First-principles data

beta-SnSe (space group Cmcm)
functional: r2SCAN+rVV10
remark: doubtful
calculated band gap: 0.40 eV
experiment: SnSe (Pnma): band gap = 0.88 eV (polycrystal, 95% dense, UV-Vis-NIR reflectance)

hexagonal ordered W₀.₅Mo₀.₅Te₂ (space group P6̄m2)
functional: LDA
calculated band gap: 0.73 eV